In3N8Sc4Y [C2/m, #12], C incorporated on the N sublattice (next to 2 In, 2 Sc and 2 Y), 1 in 16
functional: r2SCAN
remark: doubtful: the moment doesn't fit the electron count, so bands are partly filled on this k-mesh
calculated largest gap near EF: 0.722 eV
calculated HOMO-LUMO gap: 0.000 eV

Al6InN8Sc [P3m1, #156], neutral antisite Sc on the In sublattice, 64-atom cell
functional: HSE06
calculated largest gap near EF: 3.308 eV
calculated HOMO-LUMO gap: 3.308 eV

CdMgSeTe [R3m, #160]
functional: r2SCAN+rVV10
calculated largest gap near EF: 1.476 eV
calculated HOMO-LUMO gap: 1.476 eV

Bi2O3 [Pbcn, #60]
functional: HSE06
calculated largest gap near EF: 2.975 eV
calculated HOMO-LUMO gap: 2.975 eV
observed: Bi2O3 (phase not stated): band gap 2.8 eV (300 K, direct)

Mg6TiO8 [Fm-3m], neutral O vacancy (6-fold site), 30-atom cell
functional: B3PW91
calculated largest gap near EF: 2.359 eV
calculated HOMO-LUMO gap: 2.331 eV

Ba4BrHN2 [R-3m, #166], neutral Ba vacancy (6-fold site), 32-atom cell
functional: DD-PBE0
calculated largest gap near EF: 1.022 eV
calculated HOMO-LUMO gap: 0.831 eV
net spin magnetisation per cell: 2 μ_B
largest atomic spin magnetic moment: 0.635 μ_B

BeCrLa3S7 [P6_3, #173], neutral S vacancy (site 1 of 3), 24-atom cell
functional: HSE06
remark: not the ground state; doubtful
calculated largest gap near EF: 1.575 eV

CuAlTe2 [I-42d]
functional: MS0
calculated largest gap near EF: 1.611 eV
calculated HOMO-LUMO gap: 1.611 eV
observed: band gap 2.06 eV

AgF5Mg2 [Cmcm, #63], neutral O at an interstitial site, 48-atom cell
functional: GW (G₀W₀@r2SCAN)
remark: doubtful
calculated largest gap near EF: 4.246 eV

TiS3 [P21/m]
functional: LC-ωPBE
calculated largest gap near EF: 5.809 eV
calculated HOMO-LUMO gap: 5.809 eV
observed: band gap 1.3 eV

Ga3AlP2As2 [Cmm2], neutral Al-on-As antisite, 32-atom cell
functional: HSE06
remark: doubtful: the moment doesn't fit the electron count, so bands are partly filled on this k-mesh
calculated largest gap near EF: 0.514 eV
calculated HOMO-LUMO gap: 0.000 eV
net spin magnetisation per cell: 0.500 μ_B
largest atomic spin magnetic moment: 0.083 μ_B

GaIn4PSb4 [Cm, #8], neutral In vacancy (site 1 of 4), 30-atom cell
functional: HSE06
calculated largest gap near EF: 0.515 eV
calculated HOMO-LUMO gap: 0.000 eV

wurtzite SZn [P6_3mc, #186]
functional: evGW0@PBEsol
calculated largest gap near EF: 3.327 eV
calculated HOMO-LUMO gap: 3.327 eV
observed: band gap 3.91 eV (2H, 2 K, gap at Gamma)

cubic GaP, Se incorporated on the Ga sublattice, 6.25% Se
functional: HSE06
remark: doubtful
calculated largest gap near EF: 0.639 eV
observed: undoped GaP (zinc blende, F-43m): band gap 2.26 eV (indirect)

PtS9SeSn4 [Cm, #8], Br incorporated on the S sublattice (site 9 of 9), 11.1% Br
functional: HSE06+D3(BJ)
calculated largest gap near EF: 1.629 eV
calculated HOMO-LUMO gap: 0.000 eV

BiTaO4 [P-1], Pd substituting for Ta (site 1 of 2), 1 in 4
functional: LDA
remark: doubtful: the moment doesn't fit the electron count, so bands are partly filled on this k-mesh
calculated largest gap near EF: 1.123 eV
calculated HOMO-LUMO gap: 0.000 eV
observed: undoped BiTaO4 (P-1): band gap 3.06 eV (powder, UV-vis diffuse reflectance)

PbSe2Sn [P4/nmm, #129], Cl incorporated on the Se sublattice (next to 1 Pb and 5 Sn), 6.25% Cl
functional: r2SCAN
calculated largest gap near EF: 0.415 eV
calculated HOMO-LUMO gap: 0.000 eV

Mg3V2O8 [R-3m], S substituting for O (3-fold site), 1 in 32
functional: HSE06
calculated largest gap near EF: 3.515 eV
calculated HOMO-LUMO gap: 3.515 eV
observed: undoped Mg3V2O8 (Cmce): optical gap 3.85 eV (fundamental absorption boundary, optical absorption)

S3TeTl2 [Pnma, #62], Cd incorporated on the Tl sublattice, 1 in 8
functional: PBEsol
calculated largest gap near EF: 0.319 eV
calculated HOMO-LUMO gap: 0.000 eV
observed: undoped S3TeTl2 (Pnma): smallest direct gap 1.61 eV (UV/Vis/NIR absorption)

Al7GaN4P4 [Cm, #8], neutral antisite Ga on the Al sublattice (site 1 of 7), 48-atom cell
functional: PBEsol0
calculated largest gap near EF: 0.834 eV
calculated HOMO-LUMO gap: 0.834 eV

HgMgS3Zn [P3m1, #156], In incorporated on the Hg sublattice (site 2 of 2), 1 in 8
functional: DD-r2SCANH
remark: doubtful: a missing or small moment may come from starting with too little spin, or none
calculated largest gap near EF: 1.233 eV
calculated HOMO-LUMO gap: 0.000 eV
net spin magnetisation per cell: 0.000 μ_B
largest atomic spin magnetic moment: 0.000 μ_B

AsBr6Fr2Na [Fm-3m, #225], Ti incorporated on the As sublattice, 1 in 4
functional: r2SCAN+rVV10
remark: doubtful: the run may have ended in a false, metastable or unconverged electronic or spin state
calculated largest gap near EF: 1.989 eV
calculated HOMO-LUMO gap: 0.000 eV

La3MoO6 [R-3, #148]
functional: CAM-B3LYP
remark: not the ground state
calculated largest gap near EF: 5.732 eV
calculated HOMO-LUMO gap: 5.732 eV
largest atomic spin magnetic moment: 2.071 μ_B

Ca2CuF8Sr [P-1, #2], neutral interstitial Cu, 36-atom cell
functional: DD-r2SCANH
remark: doubtful
calculated largest gap near EF: 3.844 eV